Computed values

compound	space group	system	functional	remark	result	lab value
Ba2YSbO6	R-3, No. 148	-	GAM	-	stiffness matrix element C33 222.9 GPa; stiffness matrix element C44 79.23 GPa; Poisson's ratio (Hill) 0.245; speed of sound (longitudinal, polycrystalline) 6.030 km/s; shear sound speed (polycrystalline) 3.504 km/s; elastic-constant Debye temperature T_D 464.9 K	-
Ca2ScIO6	R3	-	LC-ωPBE	without LO-TO splitting	highest-frequency Γ mode without LO–TO splitting 750 cm^-1	-
LaCeIr2Ga6	Amm2, No. 38	-	DFT-PBEsol	without LO-TO splitting	highest-frequency Γ mode without LO–TO splitting 258 cm^-1	-
KIrS2	R3m, No. 160	+3% uniaxial strain along [0001], other dimensions held	DFT (LDA)	without LO-TO splitting	highest-frequency Γ mode without LO–TO splitting 356 cm^-1	-
half-Heusler ZrRhBi	-	-	DFT (LDA)	-	calculated band-gap energy 1.11 eV	-
LaCeTiAlO6	R3	-	PBEsol+SOC	-	magnetic moment 0.20 μB per atom	-
CoMn3B2	Fmm2	on the lattice of PdMn3B2	DFT-HSE06	-	near-Fermi-level density of states (DOS, window half-width ≈ 0.2 eV) 0.146 states/eV per atom; spin polarization P close to the Fermi level 60.51 %; maximum local spin moment 3.779 Bohr magnetons	-
CuScTe2	R3m, No. 160	-	DFT-HSE06	-	electron effective mass m* 2.00 m₀	-
Rb2SeI4	I4/mmm, No. 139	on the lattice of K2SeI4	DSH	-	calculated lowest direct bandgap 3.362 eV	-
KLiS	P-6m2, No. 187	-	DFT-PBEsol	-	bulk modulus B 29 GPa	-
CrRh2Sn	I4/mmm, No. 139	+2% uniaxial strain along [110]	DFT (LDA)	-	magnetic moment 0.00 μB per atom	-
ScNb2Si	P4/mmm, No. 123	on the lattice of ScNb2Al	DFT-HSE06	without LO-TO splitting	highest-frequency Γ mode without LO–TO splitting 318 cm^-1	-
gamma-indium(II) selenide	R3m, No. 160	-3% biaxial strain in the (0001) plane	HSE06+D3(BJ)	-	calculated band-gap energy 1.75 eV	unstrained InSe (layered bulk crystal, polytype not specified, R3m): band gap 1.35 eV (optical transmission)
ordered CsLiSe0.5Te0.5	P4mm, No. 99	-	DFT-PBEsol	-	elastic-constant Debye temperature T_D 168.8 K	-
BaAg2Sn2	I4/mmm	-0.75% biaxial strain in the (100) plane	TM	-	average volume per atom 25.8 Å3/atom	unstrained BaAg2Sn2 (I4/mmm): volume 26.26 Å³/atom (diffraction)
WRuRhPt	Pmmm, No. 47	on the lattice of NbRuRhPt	DFT (LDA)	-	near-Fermi-level density of states (DOS, window half-width ≈ 0.2 eV) 0.824 states/eV per atom; mean magnitude of the group velocity on the Fermi surface 3.696 10⁵ m/s	-